Crystal	Symmetry	Method	Remark	Result	experiment
GaInSb$_2$Se$_2$Te$_4$	#6	rVV10	without LO-TO splitting	highest optical phonon frequency at Γ 179 cm-1	-
Zn2Cd3Te5	I-4m2	vdW-DF2	doubtful: the gap is so narrow that the bands may be crossed or inverted	calculated lowest direct bandgap 0.095 eV	Zn0.40Cd0.60Te (alloy, F-43m): band gap 1.84 eV (film, 4.5 K, exciton photoluminescence plus binding energy)
Pd$_5$Fe	#189	DFT-PBEsol	-	calculated band gap 0.0 eV	-
gamma′-GaSe	R-3m	rev-vdW-DF2	-	mean atomic volume 25 A^3/atom	GaSe (P63/mmc): volume 24.24 Å³/atom (diffraction)